- rhombohedral AgCu₃O₂ (space group R3̄m, No. 166): PBEsol E_f -0.35 eV per atom
- trigonal ordered Ga₀.₅Al₀.₅Sb (space group P3m1, No. 156), neutral Ga-on-Sb antisite (site 6 of 6), 36-atom supercell, referenced to the pure elements: LDA E_form 1.17 eV
- monoclinic W₄Ti (space group C2/m, No. 12): PBEsol E_f -0.08 eV per atom
- Mo (molybdenum), (110) facet, t_film = 17.9 Å: r2SCAN+rVV10 (remark: doubtful: it includes the strain energy of another functional's geometry) surface energy 3.42 J/m2; vs observed: Mo (Im-3m): mean surface energy 1.96 J/m² (solid at melting point)
- monoclinic AlGa₂Sc₃N₆ (space group Cm, No. 8), neutral Sc vacancy (site 1 of 3), periodic cell with 36 atoms: PBE net spin magnetization integrated over the cell 3 Bohr magnetons, maximum spin magnetic moment on a single atom 0.579 Bohr magnetons
- orthorhombic ZrHfSi₂O₈ (space group C222, No. 21): SevenNet-0 (machine-learned potential) E_f -2.85 eV per atom
- rutile germania(001) (space group P4₂/mnm, No. 136), t_film = 10.2 Å: PBE+D3(BJ) IP 6.94 eV
- orthorhombic Pb₂SnIn₃Na₂ (space group Pmmm, No. 47): PBE calculated density 6.889 g/cm3, average distance from each atom to its closest neighbor 3.350 Å, lattice constant a 4.829 Å, b lattice parameter 4.890 Å, lattice parameter c 9.428 Å, average distance between Pb and its 12 nearest neighbours 3.435 Å
- ordered GaSe₀.₅S₀.₅, neutral Ga vacancy (next to 1 Ga and 3 Se) in a sheet, periodic cell with 36 atoms: PBE vertical distance between the top and bottom atoms 5.003 Å, average outward displacement of the defect's nearest neighbors -0.291 Å, max. displacement of host atoms 1.440 Å
- trigonal ordered CdS₀.₇₅Se₀.₂₅ (space group P3m1, No. 156), P-on-Se substitution, 11.1% P-doped: r²SCAN lattice constant a 4.195 Å, lattice parameter c 13.72 Å, average distance from the dopant site to its 4 nearest neighbors 2.496 Å, change in average atomic volume -0.344 %
- Sn3SiO8 (space group Cmmm), neutral Sn vacancy (site 1 of 2), 24-atom cell: PBEsol average outward displacement of the defect's nearest neighbors 0.072 Å, max. displacement of host atoms 0.180 Å
- Cd2MnS3 (space group P3m1): PBE (remark: not the ground state) bulk elastic modulus 55 GPa
- trigonal CrZrHfN₃ (space group P3m1, No. 156): PBE lattice constant a 3.181 Å, lattice parameter c 7.432 Å
- monoclinic Al₇BSb₄As₄ (space group Pm, No. 6): r²SCAN average distance between B and its 4 nearest neighbours 2.290 Å, average distance between Al and its 4 nearest neighbours 2.571 Å
- quartz (silicon dioxide) (space group P3₂21, No. 154), (0001) facet, t_film = 7.3 Å: PBE E_vac − E_CBM 4.78 eV; vs observed: SiO2 (amorphous): electron affinity 0.9 eV (298 K)
- trigonal Si₆GeC₅ (space group P31m, No. 157), neutral Si-on-C antisite (site 1 of 2), periodic cell with 36 atoms: HSE06@PBE calculated largest E_g near the Fermi energy 1.550 eV, calculated highest occupied to lowest unoccupied eigenvalue gap 1.550 eV
- orthorhombic ordered GaP₀.₅As₀.₅(110) (space group Pmc2₁, No. 26), t_film = 10.3 Å: HSE06@PBE calculated VBM–CBM gap 1.89 eV; vs observed: bulk GaP0.5As0.5 (alloy, F-43m): band gap 2.0 eV (300 K)
- WSeS (space group C2/m): HSE06@PBE calculated VBM–CBM gap 1.44 eV; vs observed: WSeS (P3m1): optical gap 1.89 eV (film, 1 layer, 4 K, reflectance contrast and photoluminescence)
- trigonal ZrSSe (space group P3m1, No. 156), freestanding sheet, 2-layer slab: HSE06@PBE calculated VBM–CBM gap 1.38 eV; vs observed: bulk ZrSSe (alloy, P-3m1): band gap 1.32 eV (optical absorption)
- Zn2GeO4 (space group I-42d), (110) surface, 5.0 Å film: PBEsol average distance from each atom to its closest neighbor 1.799 Å, film thickness measured between the outermost atomic centers 4.632 Å, shortest interatomic distance 1.706 Å
- triclinic Cd₃Br₄Cl₂ (space group P1̄, No. 2), freestanding sheet, 2-layer slab: LDA IP 7.55 eV
- cubic CaBaLi₂H₆ (space group Fm3̄m, No. 225): r²SCAN (remark: doubtful: the cell and its end members may not have kept one structure) mixing energy relative to LiBaH₃ and LiCaH₃ in the Pm3̄m structure 27.69 meV atom⁻¹
- orthorhombic AlBAs₂ (space group I2₁2₁2₁, No. 24), neutral As vacancy (site 3 of 3), periodic cell with 32 atoms: r²SCAN net spin magnetization integrated over the cell 0.999 Bohr magnetons, maximum spin magnetic moment on a single atom 0.187 Bohr magnetons
- tetragonal PbSnS₂(110) (space group P4/mmm, No. 123), t_film = 8.7 Å: PBE IP 3.73 eV
- hexagonal WS₂ (tungsten disulphide) (space group P6₃/mmc, No. 194), neutral S vacancy, biaxial ε_∥ = -1.5% on (0001), 24 atoms/cell: PBE+D3(BJ) average outward displacement of the defect's nearest neighbors -0.044 Å, max. displacement of host atoms 0.053 Å
- monoclinic Sn₂TiS₆ (space group C2/m, No. 12), freestanding sheet, 2-layer slab: optB88-vdW IP 6.71 eV
- β-molybdenum digermanide(101), t_film = 12.4 Å: PBE work function Φ 4.80 eV
- SnSiGe2 (space group P63mc), (10-10) surface, 10.7 Å film, hydrogen-capped: PBEsol IP 4.35 eV
- TaC (space group F-43m): PET-OMAD-S (machine-learned potential) V/N 13.8 Å³/atom; vs observed: TaC (Fm-3m): volume 11.04 Å³/atom (diffraction)
- GeSi3 (space group Pmn21), (100) surface, 11.6 Å film, hydrogen-capped: r²SCAN (remark: doubtful: it includes the strain energy of another functional's geometry) E_surf with the bulk solid and H₂ molecules as reference states 0.200 J/m2
- orthorhombic Ga₃P₂As(010) (space group Imm2, No. 44), t_film = 11.7 Å: HSE06@PBE calculated minimum direct band gap 2.249 eV
- rhombohedral GeSb₂Se₂Te₂ (space group R3m, No. 160), freestanding sheet, 1-layer-thick film: LDA (remark: doubtful) E_vac − E_CBM 5.18 eV